## MgGe2I6 (C2/m, no. 12)
r2SCAN+rVV10 results
a-axis lattice constant: 18.41 Å
cell parameter along the b axis: 4.200 Å
cell parameter along the c axis: 8.479 Å
mass density: 4.853 g/cm3
average nearest-neighbor distance: 2.958 Å
conventional unit cell angle β: 103.7 deg

## Ta2AlC (P63/mmc, no. 194), under 15 GPa
r2SCAN results
a-axis lattice constant: 3.012 Å
cell parameter along the c axis: 13.63 Å
mass density: 12.43 g/cm3
average nearest-neighbor distance: 2.301 Å
measured: Ta2AlC (P63/mmc) at ambient pressure: a = 3.075, c = 13.83 Å, density 11.46 g/cm³

## antipolar orthorhombic zirconium oxide, -1.6% biaxial strain parallel to (001)
r2SCAN results
a-axis lattice constant: 5.020 Å
cell parameter along the b axis: 9.937 Å
cell parameter along the c axis: 5.333 Å
mass density: 6.153 g/cm3
average nearest-neighbor distance: 2.072 Å
shortest O nearest-neighbour distance: 2.037 Å
measured: ZrO2 (Pbca): a = 10.086, b = 5.261, c = 5.091 Å (powder, time-of-flight neutron diffraction, on the paper's own axes); unstrained ZrO2 (phase not stated): density 5.9 g/cm³

## Cr4Al2SiC (P-6m2, no. 187), under 6 GPa
PBEsol results
a-axis lattice constant: 2.701 Å
cell parameter along the c axis: 28.58 Å
mass density: 5.555 g/cm3
average nearest-neighbor distance: 2.288 Å
shortest Cr nearest-neighbour distance: 1.911 Å
longest Cr bond length in the first coordination shell: 2.701 Å